Q: What does PBEsol give for rhombohedral Zn4CdS3Te2 in No. 160 (+1.5% (11-20) biaxial strain) (remark: doubtful: the gap is so narrow that the bands may be crossed or inverted)?
A: The computed minimum direct energy gap is 0.137 eV.

Task: estimate the HSE06 result for orthorhombic Al2AsBi in No. 21.
Answer: computed minimum direct energy gap 1.176 eV

Task: estimate the r2SCAN+D3(BJ) result for LuHAt2 in P63/mmc (at 2 GPa).
Answer: computed minimum direct energy gap 3.103 eV

Task: estimate the HSE06 result for tetragonal SnBeLi2Se4 in No. 82.
Answer: computed minimum direct energy gap 2.821 eV

Task: estimate the CAM-B3LYP result for YO2 in C2/m.
Answer: computed minimum direct energy gap 9.503 eV

Task: estimate the HSE06 result for trigonal Sn2ZrO6 in No. 162.
Answer: computed minimum direct energy gap 5.032 eV

Task: estimate the PBEsol+D3(BJ) result for tetragonal ordered Mg0.8Zn0.2O in No. 139 (P = 9 GPa).
Answer: computed minimum direct energy gap 4.084 eV

Task: estimate the HSE06 result for cubic gallium orthotantalate (GaTaO4) in No. 216.
Answer: computed minimum direct energy gap 6.371 eV

Q: What does PBEsol give for tetragonal Pb3BaO4 in No. 107 (uniaxial strain ∥ [100]: +0.75%)?
A: The computed minimum direct energy gap is 1.976 eV.

Task: estimate the PBEsol result for rhombohedral SnZnBr6 in No. 148.
Answer: computed minimum direct energy gap 0.856 eV

Task: estimate the MGGAC result for SrMgAsO4F in C2/c.
Answer: computed minimum direct energy gap 5.445 eV

Task: estimate the HSE06 result for TlMgInCl6 in P312.
Answer: computed minimum direct energy gap 4.729 eV

Task: estimate the RS-DDH result for CsYS2O8 in P-3m1.
Answer: computed minimum direct energy gap 9.588 eV

Q: What does HISS give for Li2PdF3Cl in Amm2?
A: The computed minimum direct energy gap is 3.400 eV.

Q: What does HSE06 give for InAl3P3As in Pmm2?
A: The computed minimum direct energy gap is 2.234 eV.

Q: What does HSE06 give for monoclinic V2SnO6 in No. 15 (lattice parameters set to SnNb2O6 values)?
A: The computed minimum direct energy gap is 1.760 eV.

Q: What does vdW-DF3-opt1 give for Ga2TaSbO8 in Cmmm?
A: The computed minimum direct energy gap is 1.762 eV.

Task: estimate the HSE06 result for tetragonal Ga4BP5 in No. 119.
Answer: computed minimum direct energy gap 1.408 eV

Q: What does SOGGA give for orthorhombic ordered ZnS0.4Se0.6 in No. 44?
A: The computed minimum direct energy gap is 1.510 eV.
Experimentally, ZnS0.4Se0.6 (alloy, F-43m) has a band gap of 2.83 eV (film, optical transmittance).

Task: estimate the HSE12 result for orthorhombic ordered In0.25Al0.75N in No. 38 (+1.5% (001) biaxial strain).
Answer: computed minimum direct energy gap 3.543 eV

Task: estimate the LAK result for CdZn3S4 in Amm2 (-0.8% biaxial strain in the (001) plane).
Answer: computed minimum direct energy gap 2.642 eV
When Cd0.25Zn0.75S (alloy, P63mc) is measured, the band gap is 3.2 eV (film, optical absorption).

Q: What does HSE06 give for titania-II in No. 60 (uniaxial strain ∥ [010]: +1.2%)?
A: The computed minimum direct energy gap is 4.226 eV.
Experiment gives unstrained TiO2 (anatase, I41/amd) a smallest direct gap of 3.5 eV.

Task: estimate the MN15-L result for spinel zinc gallium oxide (P = 6 GPa).
Answer: computed minimum direct energy gap 3.534 eV

Task: estimate the DD-PBE0 result for rhombohedral YInNa2I6 in No. 146 (lattice parameters set to Na2InBiI6 values).
Answer: computed minimum direct energy gap 4.281 eV

Task: estimate the HSE06 result for rhombohedral ordered AlSe0.5S0.5 in No. 160 (lattice parameters set to In2SeS values).
Answer: computed minimum direct energy gap 0.907 eV

Q: What does HSE06 give for tetragonal AlGaCaS4 in No. 125?
A: The computed minimum direct energy gap is 3.756 eV.

Task: estimate the ωB97X result for monoclinic ordered GaP0.625Sb0.375 in No. 6.
Answer: computed minimum direct energy gap 4.698 eV

Task: estimate the PBE0-1/3 result for trigonal Cu3NaO2 in No. 164.
Answer: computed minimum direct energy gap 3.883 eV

Q: What does HSEsol give for tetragonal Zn2CdS2Se in No. 119 (P = 1 GPa)?
A: The computed minimum direct energy gap is 2.334 eV.

Task: estimate the HSE06 result for monoclinic barium orthothiosilicate (Ba2SiS4) in No. 11.
Answer: computed minimum direct energy gap 4.122 eV

Q: What does RS-DDH give for Ba2Sr2P2O in I4/mmm (+1% biaxial strain in the (001) plane)?
A: The computed minimum direct energy gap is 1.437 eV.

Task: estimate the WC result for Cd2HgZnS4 in Cm.
Answer: computed minimum direct energy gap 0.819 eV